LDA run on Sr2TeCl2 [P-3m1] (remark: doubtful) finished: hole mass (harmonic mean over directions) = 0.708 m_e
optB88-vdW run on LuNi4Ge [F-43m] finished: volume = 14 Å³/atom
GFN1-xTB (tight binding) run on SnGeSi [P3m1], ε_biax = +2% in the (0001) plane finished: volume = 27 Å³/atom
rev-vdW-DF2 run on Mo6AlSi [Pm-3] finished: formation energy = -0.3 eV/atom
r2SCAN run on Zr3In2Zn [P4/mmm] finished: resistivity times mean free path, ρλ (along c) = 65.48 10⁻¹⁶ Ω m²
r2SCAN+D4 run on Ba2BeN2 [I4/mmm] finished: lowest optical phonon at the zone centre (negative if imaginary) = 71.36 cm⁻¹
Hartree-Fock run on Ga5N2As3 [Imm2] finished: volume = 18 Å³/atom
vdW-DF3-opt1 run on TiZrNi2 [Amm2], on the lattice of ScZrNi2 finished: density of states within about 0.2 eV of the Fermi level = 0.983 states/eV per atom, mean Fermi velocity = 2.445 10⁵ m/s
PBEsol run on ordered Ga0.75Al0.25As0.5Sb0.5 [P3m1] finished: lowest optical phonon at the zone centre (negative if imaginary) = 35.99 cm⁻¹, mean lattice thermal conductivity at 300 K = 16.50 W/(m K), lattice thermal conductivity across the c axis at 300 K = 18.90 W/(m K), lattice thermal conductivity along the c axis at 300 K = 11.71 W/(m K), mean lattice thermal conductivity at 300 K with a single isotope of each element = 16.77 W/(m K)
LDA run on Ti2Cd [P63/mmc] finished: density of states within about 0.2 eV of the Fermi level = 1.713 states/eV per atom, largest spin moment on one atom = 0.000 μB
EAM (force field) run on PtAu2 [C2/m] finished: lowest optical phonon at the zone centre (negative if imaginary) = 74.97 cm⁻¹
MACE-MPA-0 (machine-learned potential) run on Zn2Cd3S3Se2 [R3m] finished: volume = 25 Å³/atom
r2SCAN run on FeSi-type RuGe, ε_biax = +2.25% in the (111) plane finished: energy relative to the unstrained cell = 16.89 meV/atom, mean in-plane stress, positive in tension = 8.058 GPa
HISS run on ordered Ga0.6Al0.4P0.4Sb0.6 [R3m] finished: volume = 25 Å³/atom
LDA run on CaAuZn2Si [I4mm], under uniaxial strain of -3.6% in the [100] direction finished: volume = 17 Å³/atom
MACE-MPA-0+D3(BJ) (machine-learned potential) run on ordered InTe0.5Se0.5 [R3m] finished: lowest optical phonon at the zone centre (negative if imaginary) = 37.02 cm⁻¹
SevenNet-0 (machine-learned potential) run on CaGd2InS [P4/mmm] (remark: not the ground state) finished: volume = 30 Å³/atom
rVV10 run on Ca3Sb2S4Te2 [R-3m], ε_biax = -1.5% in the (0001) plane finished: energy relative to the unstrained cell = 3.613 meV/atom, mean in-plane stress, positive in tension = -1.462 GPa
WC run on barium aluminum niobate [Fm-3m] (remark: doubtful) finished: mean electron effective mass = 0.99 m_e
PET-OMAD-S (machine-learned potential) run on Sr2AuAg [P4/mmm] finished: lowest optical phonon at the zone centre (negative if imaginary) = 58.25 cm⁻¹
PBEsol run on Zr2TiN3 [Immm] finished: longitudinal speed of sound in a polycrystal = 8.474 km/s, transverse speed of sound in a polycrystal = 4.910 km/s, elastic Debye temperature = 728.7 K
MACE-MPA-0 (machine-learned potential) run on cubic perovskite lithium metatantalate finished: volume = 12 Å³/atom; vs experiment: LiTaO3 (R3c): volume 10.56 Å³/atom (diffraction)
PBEsol run on ordered NaMgAs0.5Sb0.5 [P4mm] finished: bulk modulus = 32 GPa
r2SCAN run on Sc2InS [C2/m] finished: volume = 21 Å³/atom